Simulation summary

Task: estimate the PBEsol result for Hg2Au2Ca3Sr3 (Amm2) ((001)-plane biaxial strain: +1%).
Answer: energy relative to the unstrained cell 1.092 meV/atom and mean in-plane stress, positive in tension 0.593 GPa

Task: estimate the HSE06 result for HfGeO4 (P-421m).
Answer: calculated band gap 4.0 eV

Task: estimate the PBEsol result for ZrSi2O6 (C222) ((100)-plane biaxial strain: -1.5%).
Answer: calculated band gap 5.1 eV

Q: What does PBEsol give for TiSe2 (P42/nmc) (at 2 gigapascals) (remark: doubtful)?
A: The density of states within about 0.2 eV of the Fermi level is 0.258 states/eV per atom.

Task: estimate the PBEsol result for Ti2SrBaO6 (Cm) (uniaxial [100] strain of -0.5%).
Answer: longest distance from Sr to its first shell of neighbours 2.862 Å

Task: estimate the HSE06@PBE result for ZnCdSe2 (R3m).
Answer: calculated band gap 1.6 eV
In experiments on ZnCdSe2 (alloy, F-43m), the band gap is 2.1 eV (experimental value quoted from Adachi's 2009 compilation).

Q: What does vdW-DF-cx give for Sn3SrBa2O9 (P4/mmm) (remark: doubtful: the gap is so narrow that the bands may be inverted)?
A: The hole mass (harmonic mean over directions) is 1.093 m_e.

Task: estimate the r2SCAN+D3(BJ) result for WNbSSe3 (P3m1).
Answer: density 7.334 g/cm³, mean distance to the nearest neighbour 2.520 Å, lattice constant a 3.347 Å, lattice constant c 12.74 Å and mean distance from the Nb site to its 6 nearest neighbours 2.523 Å

Task: estimate the MACE-MPA-0 (machine-learned potential) result for Ga2PdAu (Fm-3m).
Answer: energy of formation -0.3 eV/atom

Task: estimate the LDA result for Sr2HfMnO6 (P4/mmm) (started as P4/mmm) (remark: not the ground state).
Answer: largest spin moment on one atom 2.344 μB

Q: What does PBE+D3(BJ) give for GaInSe2 (P-3m1)?
A: The bulk modulus is 28 GPa.

Task: estimate the PBE result for Hg5CdS6 (Pm) ((001)-plane biaxial strain: -2.25%).
Answer: longest distance from Hg to its first shell of neighbours 2.581 Å and strain normal to the (001) plane 1.950 %

Task: estimate the PBE result for WZrSiN (R3m) (lattice parameters set to ZrTaSiN values).
Answer: density of states within about 0.2 eV of the Fermi level 0.661 states/eV per atom and mean Fermi velocity 3.245 10⁵ m/s

Q: What does LAK give for MgZnO2 (Pmn21) (-2% uniaxial strain along [010])?
A: The calculated band gap is 2.5 eV.
In experiments on Mg0.5Zn0.5O (alloy), the band gap is 4.5 eV (film).

Task: estimate the PBE result for Sn3Cu2Ag10Sb (Pm) (uniaxial [010] strain of +1.6%).
Answer: volume 19 Å³/atom

Task: estimate the rev-vdW-DF2 result for Na2LiAg2F5 (Imm2).
Answer: calculated smallest direct gap 1.331 eV